tetragonal RbAgCuBr4 (space group P4/nmm, No. 129)
functional: PBEsol
volume: 34.0 Å³/atom

orthorhombic CaCdZn (space group Ima2, No. 46), -3% biaxial strain in the (001) plane
functional: PET-OMAD-S (machine-learned potential)
volume: 21.9 Å³/atom

B2 NiMn, at 1.5 GPa
functional: r2SCAN
volume: 12.3 Å³/atom
expt.: NiMn (Pm-3m) at ambient pressure: volume 13.23 Å³/atom (diffraction)

tetragonal PbAl2SnO6 (space group P4/mmm, No. 123)
functional: r2SCAN
volume: 10.4 Å³/atom

orthorhombic HfSnS4 (space group Cmmm, No. 65), at 1.5 GPa
functional: PET-MAD-S 1.6 (machine-learned potential)
volume: 22.4 Å³/atom

SiZrO4 (space group P-4m2), at 3 GPa
functional: PBEsol
volume: 9.8 Å³/atom
expt.: SiZrO4 (I41/amd) at ambient pressure: volume 10.94 Å³/atom (diffraction)

hexagonal HfSiC2 (space group P6_3mc, No. 186)
functional: PET-OMAD-S (machine-learned potential)
volume: 13.0 Å³/atom

BaSrTi2O6 (space group Fm-3m)
functional: PBEsol
volume: 12.4 Å³/atom